When pyrochlore Lu2Hf2O7 is calculated with r²SCANh, the cell volume per atom is 12.6 A^3/atom.
When Cs2PtSb2 in Cmcm is calculated with HSEsol, the cell volume per atom is 41.2 A^3/atom.
We ran DFT-PBE on La2O2(TeO3) in P-1, No. 2 and found that its cell volume per atom is 17.6 A^3/atom.
We ran DFT (r2SCAN) on K2NbH6 in P-62m, No. 189 and found that its cell volume per atom is 12.1 A^3/atom.
We ran DFT (r2SCAN) on LiNbO2 in P63/mmc and found that its cell volume per atom is 9.7 A^3/atom. Experimentally, LiNbO2 (P63/mmc) has a volume of 9.66 Å³/atom (diffraction).
When Zn2MoPN5 in Cc, No. 9 is calculated with DFT (r2SCAN), the cell volume per atom is 13.2 A^3/atom.
When KLa2OsO6 in P2_1/c, No. 14 is calculated with DFT (r2SCAN), the cell volume per atom is 15.0 A^3/atom.
When I2O5 in Fdd2, No. 43 is calculated with r²SCAN+D4, the cell volume per atom is 16.2 A^3/atom.
We ran r²SCAN+rVV10 on CsEuBr3 in Pnma, No. 62 and found that its cell volume per atom is 39.1 A^3/atom. Measurements on it find a volume of 40.32 Å³/atom (299 K, diffraction).
We ran r²SCAN+D4 on NH4PCl4 in P1, No. 1 and found that its cell volume per atom is 18.5 A^3/atom.
We ran DFT-PBE on LaTaO4 in I4_1/a, No. 88 and found that its cell volume per atom is 14.4 A^3/atom. Experiment gives LaTaO4 (Cmc21) a volume of 13.72 Å³/atom (diffraction).
We ran DFT-PBE on Rb2NiAs2 in Cmcm and found that its cell volume per atom is 30.1 A^3/atom.
We ran DFT (r2SCAN) on EuIr3P in P4/nmm, No. 129 and found that its cell volume per atom is 16.9 A^3/atom.
When CeGdNi4 in F-43m, No. 216 is calculated with DFT (r2SCAN), the cell volume per atom is 15.2 A^3/atom.
When NaLi6NbO6 in R-3m is calculated with DFT (r2SCAN), the cell volume per atom is 9.7 A^3/atom.
We ran DFT (r2SCAN) on BaPdPb3 in I4mm, No. 107 and found that its cell volume per atom is 30.1 A^3/atom.